Calculated properties

Calculations on the (100) surface of murdochite-type Ni6MnO8 (Fm-3m) with GGA-PBEsol yield a surface energy of 1.0 J/m². With r²SCAN, we obtain for CaAs2O6 (P63/mcm) a net magnetic moment of 0.0 μB per atom. Calculations on Zr3ScSb2 (P4/nmm, no. 129) with r²SCAN yield a bulk modulus of 98 GPa. Calculations on the N_S defect in CdAg2SiSe2S2 (C2, no. 5) with the study of a defect (r²SCAN, against HSE06's band edges) yield a defect's formation energy in mid-gap, under the growth that favours it of 2.65 eV. With PBE0, we obtain for V7RuCa12O32 (P1, no. 1) a calculated band gap of 3.0 eV. With RPBE, we obtain for the FeCo3O8(0 0 1) surface (Immm, no. 71) an adsorption energy of Cl by RPBE of 0.57 eV. With r²SCAN, we obtain for Au4MgSc3 (R-3m, no. 166) a formation energy of -0.8 eV per atom. With r²SCAN+U, we obtain for Ni3Mo2O11Se (P-1, no. 2) a formation energy of -1.6 eV per atom. Calculations on BaAl4Se7 (Pc) with r²SCAN+rVV10 yield a volume of 26 Å³ per atom. When it is measured, the volume is 25.32 Å³/atom (93 K, diffraction). Calculations on Sn4Tl3Au4 (Immm, no. 71) with r²SCAN yield a formation energy of -0.1 eV per atom. Calculations on the Rh6CaSi3As(10-11) surface (P-6m2, no. 187) with RPBE (remark: on the CaRh side of (10−11), next to Rh) yield an energy of H2's fragments side by side in RPBE of -1.18 eV. Calculations on Ta3AlB8 (P6/mmm) with r²SCAN yield a formation energy of -0.5 eV per atom. Calculations on MgHg4Te5 (I-4m2) with the study of doping limits (r²SCAN+rVV10, against HSE06's band edges) yield a n-type doping limit below the conduction-band bottom of -0.421 eV and a p-type doping limit above the valence-band top of -0.12 eV. With r²SCAN, against HSE06's band edges, we obtain for the Na_Cd defect in ordered Cd0.5Zn0.5S (P-4m2, no. 115) a defect's acceptor level, above the valence-band top of 0.45 eV and a defect's deepest level, from the nearer band edge of 0.45 eV. With band alignment in G0W0 (on r²SCAN's bands), we obtain for the Sn3TiO8(0 0 1) surface (Immm, no. 71) an ionisation energy by G0W0 at the most stable face of 8.73 eV and an electron affinity by G0W0 of 4.82 eV. With r²SCAN+rVV10, we obtain for cubic SrTiO3 (Pm-3m) a bulk modulus of 173 GPa. Measurements on SrTiO3 (Pm-3m) find a bulk modulus of 176 GPa (tausonite, powder, isothermal, static compression). Calculations on the SbTe(0001) surface (P-3m1, no. 164) with r²SCAN yield an adsorption energy of H by r2SCAN of 0.93 eV. With r²SCAN+rVV10, we obtain for TlMgLi2 (Fm-3m, no. 225) a formation energy of -0.2 eV per atom. With rev-vdW-DF2, we obtain for Sb8Te3 (R-3m, no. 166) a volume of 32 Å³ per atom. With r²SCAN+rVV10, we obtain for PtTe2Cl6 (P-1, no. 2) a volume of 28 Å³ per atom. With the study of a defect (r²SCAN+rVV10, against HSE06's band edges), we obtain for the Co_i defect in Sn2ZnCdSb4 (I-4, no. 82) a defect's formation energy in mid-gap, under the growth that favours it of 2.27 eV and an interstitial's formation energy in mid-gap, from its element of 1.81 eV. Calculations on SnRhCuS4 (Imma, no. 74) with HSE yield a calculated least direct gap of 1.72 eV, a calculated band gap with spin-orbit coupling of 1.69 eV, a density of 5.25 g/cm³ and an energy above competing phases of -79 meV/atom. With r²SCAN, we obtain for Hf2BBi (P63/mmc, no. 194) a formation energy of -0.6 eV per atom. With the study of a defect in DD-RSH-CAM (with r²SCAN+rVV10's lattice and size correction), we obtain for the I_i defect in HoSeBr (Pmmn, no. 59) (remark: 4f levels left out) a defect's donor level by DD-RSH-CAM, below the conduction-band bottom of 2.22 eV, a defect's acceptor level by DD-RSH-CAM, above the valence-band top of 1.64 eV and a defect's deepest level by DD-RSH-CAM, from the nearer band edge of 1.64 eV. Calculations on Al5Sb3Te3 (Cm, no. 8) with the study of doping limits (r²SCAN+rVV10, against HSE06's band edges) yield a p-type doping limit above the valence-band top of -0.14 eV, a n-type doping limit below the conduction-band bottom of 0.36 eV and a lower doping limit of -0.14 eV. Calculations on the (013) surface of La3CuSn2 (Pnma) with GGA-PBEsol yield a work function of 3.3 eV. With r²SCAN+rVV10, we obtain for NaCo2In9 (P6/mmm) (remark: the magnetic order is undecided) a net magnetic moment of 0.0 μB per atom. With r²SCAN+rVV10, we obtain for Cu2InAlSe4 (I-4) a density of 5.34 g/cm³, an energy above competing phases of 4 meV/atom and a cohesive energy of 3.82 eV/atom. With GGA-PBEsol, we obtain for the Th5AsS4(0 1 1) surface (Immm, no. 71) a surface energy of 1.2 J/m². With r²SCAN, we obtain for Al4RhEr2Ge2 (I4/mmm, no. 139) a formation energy of -0.8 eV per atom. With r²SCAN, we obtain for Cu6Ba2As3 (C2/m, no. 12) a formation energy of -0.3 eV per atom. With r²SCAN+U, we obtain for Hg15Cu32PbO64 (I-4, no. 82) (remark: the magnetic order is undecided) a largest atomic moment of 0.07 μB, a magnetisation of 0.01 T and a size of the spin polarisation at Fermi level of 12 %.